Computed values

Ge₂PtTm [Immm], compare: mixture / DFT (LDA) (remark: 4f levels left out) / LDA equilibrium volume: 18.09 A^3/atom / LDA formation energy: -0.895 eV/atom
tantalum digermanide [P6₂22], compare: mixture / DFT (LDA) / LDA equilibrium volume: 15.46 A^3/atom / LDA formation energy: -0.319 eV/atom; vs measured: volume 15.79 Å³/atom (diffraction)
CaIn₄Ni [Cmcm], compare: mixture / DFT (LDA) / LDA equilibrium volume: 20.95 A^3/atom / LDA formation energy: -0.381 eV/atom; vs measured: volume 22.13 Å³/atom (diffraction)
HfMgPd [P4/nmm], compare: mixture / DFT (LDA) / LDA equilibrium volume: 17.47 A^3/atom / LDA formation energy: -0.551 eV/atom